{"formula": "Ga3VO7", "sg": "R3m", "case": "+1% (11-20) biaxial strain", "xc": "DFT (PBEsol)", "static dielectric constant ε_0": 10.7}
{"formula": "NaBaSrO6I", "sg": "R3", "xc": "DFT (PBEsol)", "formation energy per atom [eV/atom]": -1.75}
{"formula": "TaNb2Pt3", "sg": "P4/mmm", "xc": "r2SCAN meta-GGA", "basal-plane resistivity due to electron-phonon scattering at 300 K [μΩ·cm]": 10.62, "phonon-limited resistivity along the c axis at 300 K [μΩ·cm]": 11.66, "electron-phonon coupling constant λ": 0.349, "electronic mean free path at T = 300 K [nm]": 9.123}
{"formula": "NaCl", "sg": "P63/mmc", "xc": "DFT (PBEsol)", "volume per atom [Å³ per atom]": 26.9, "experiment": "NaCl (Fm-3m): volume = 22.43 Å³/atom (298 K, diffraction)"}
{"formula": "Au2S", "sg": "Pn-3m", "case": "under 1 GPa", "xc": "DFT (PBEsol)", "VRH shear modulus G [GPa]": 2.42, "Hill Young's modulus E_H [GPa]": 7.18, "elastic constant C11 [GPa]": 89.62, "elastic constant C12 [GPa]": 85.62, "elastic constant C44 [GPa]": 2.74}
{"formula": "Ta5NbTe6", "sg": "P-62m", "xc": "PBEsol+DMFT", "largest lasting magnetic moment of any d shell in the paramagnetic regime [μ_B]": 0.206, "largest instantaneous d-shell magnetic moment [μ_B]": 1.808, "QP mass enhancement": 1.033}
{"formula": "Rb2YGaBr6", "sg": "R-3", "xc": "r2SCAN meta-GGA", "lowest optical phonon frequency at Γ (imaginary shown as negative) [cm^-1]": 11.05, "average electronic part of the relative permittivity": 3.290, "static refractive index n(0) averaged over directions": 1.814, "birefringence n_∥ − n_⊥ relative to the optic axis": -0.034}
{"formula": "BaNiZnAl2", "sg": "I4mm", "xc": "HISS", "lowest optical phonon frequency at Γ (imaginary shown as negative) [cm^-1]": 90.24}
{"formula": "KAg3ZrSe4", "sg": "P-43m", "xc": "PBEsol+SOC", "volume per atom [Å³ per atom]": 28.9}
{"formula": "Hf2ZrS4Se2", "sg": "P3m1", "xc": "TASK", "theoretical lowest direct band-gap energy E_dir [eV]": 1.987}
{"formula": "Ti4VPd3", "sg": "P4/mmm", "xc": "DFT (PBEsol)", "lowest optical phonon frequency at Γ (imaginary shown as negative) [cm^-1]": 67.43}
{"formula": "Zn2Al2Se3Te2", "sg": "P-3m1", "xc": "vdW-DF3-opt2", "orientationally averaged effective hole mass (harmonic average) [mₑ]": 0.594}
{"formula": "Pb3CdS4", "sg": "C2/m", "xc": "DD-RSH-CAM", "theoretical lowest direct band-gap energy E_dir [eV]": 1.637}
{"formula": "WMoRu3Rh3", "sg": "Amm2", "xc": "PET-OMAD-S (machine-learned potential)", "volume per atom [Å³ per atom]": 13.8}
{"formula": "TiPtS2Se2", "sg": "P-3m1", "case": "at 1.5 GPa", "xc": "r²SCAN+D3(BJ)", "electronic density of states near the Fermi level (within about 0.2 eV) [states/eV per atom]": 0.161}
{"formula": "Y2PSb", "sg": "P4/mmm", "xc": "HSE06 hybrid DFT", "lowest optical phonon frequency at Γ (imaginary shown as negative) [cm^-1]": 76.98}
{"formula": "GeSnSSe", "sg": "Cm", "xc": "DFT (PBEsol)", "effective mass of electrons [mₑ]": 0.21}
{"formula": "Zr4N3", "sg": "Cmmm", "xc": "r²SCAN+D3(BJ)", "electronic density of states near the Fermi level (within about 0.2 eV) [states/eV per atom]": 0.372}
{"formula": "Zn3CdTe4", "sg": "P-43m", "xc": "r2SCAN meta-GGA", "maximum phonon frequency at Γ (simulation cell) [cm^-1]": 172.6, "CdTe–ZnTe mixing energy (F-43m endmembers as reference) [meV per atom]": 11.68}
{"formula": "MgZn4SeTe4", "sg": "R3m", "case": "under 1 GPa", "xc": "DFT (PBEsol)", "remark": "without LO-TO splitting", "highest Γ-point phonon frequency [cm^-1]": 302}
{"formula": "Ba3Zn3SbAs2H3", "sg": "R3", "xc": "r2SCAN meta-GGA", "lowest optical phonon frequency at Γ (imaginary shown as negative) [cm^-1]": 71.47, "average electronic part of the relative permittivity": 9.705, "static refractive index n(0) averaged over directions": 3.115}
{"formula": "BaCdO2", "sg": "Pnma", "xc": "DFT (PBEsol)", "volume per atom [Å³ per atom]": 16.5, "experiment": "volume = 16.86 Å³/atom (diffraction)"}
{"formula": "Ba2AuInO4", "sg": "P4/mmm", "xc": "r2SCAN meta-GGA", "effective mass of electrons [mₑ]": 0.31}
{"formula": "Zr3V3SiAs2", "sg": "P-62m", "xc": "AM05", "net magnetization [μB per atom]": 0.36}
{"formula": "YPd2Al3", "sg": "P6/mmm", "case": "lattice fixed to that of YCu2Al3", "xc": "HSE06 hybrid DFT", "theoretical bandgap energy [eV]": 0.00}
{"formula": "TiSnPtSe6", "sg": "Cm", "xc": "MACE-MPA-0+D3(BJ) (machine-learned potential)", "remark": "without LO-TO splitting", "highest Γ-point phonon frequency [cm^-1]": 237}
{"formula": "Zr2InGa", "sg": "P4/mmm", "xc": "HSE06 hybrid DFT", "electronic density of states near the Fermi level (within about 0.2 eV) [states/eV per atom]": 0.458, "Fermi-surface average of v_F [10⁵ m/s]": 5.773, "VRH shear modulus G [GPa]": 58.10, "Hill Young's modulus E_H [GPa]": 147.5, "elastic constant C11 [GPa]": 186.8, "elastic constant C12 [GPa]": 67.62}
{"formula": "CsRbLi2I4", "sg": "Imm2", "xc": "DFT (PBEsol)", "average electronic part of the relative permittivity": 3.213, "static refractive index n(0) averaged over directions": 1.792}
{"formula": "SrHfV2O8", "sg": "P-3m1", "xc": "DFT (PBEsol)", "elastic constant C33 [GPa]": 109.3, "elastic constant C44 [GPa]": 21.44, "Voigt-Reuss-Hill Poisson ratio ν_VRH": 0.342, "longitudinal sound velocity v_l (polycrystalline) [km/s]": 5.000, "speed of sound (shear waves, polycrystal) [km/s]": 2.453, "Θ_D (elastic) [K]": 329.6}
{"formula": "huanzalaite (MgWO4)", "xc": "HSE06 hybrid DFT", "formation energy per atom [eV/atom]": -2.45, "experiment": "formation enthalpy = -345.2 kcal/mol, or -2.495 eV/atom (298 K)"}
{"formula": "MnHgS2", "sg": "P3m1", "case": "lattice fixed to that of CdHgS2", "xc": "DFT (PBEsol)", "net magnetization [μB per atom]": 1.25}
{"formula": "Y2CuZnAs2O2", "sg": "P-4m2", "case": "+2.4% (110) biaxial strain", "xc": "r2SCAN meta-GGA", "a-axis lattice constant [angstrom]": 3.882, "c-axis length [angstrom]": 9.218, "density [g/cm3]": 5.846, "mean NN distance [angstrom]": 2.378, "min. As–1NN distance [angstrom]": 2.517, "longest As–neighbour distance in the first coordination sphere [angstrom]": 2.517}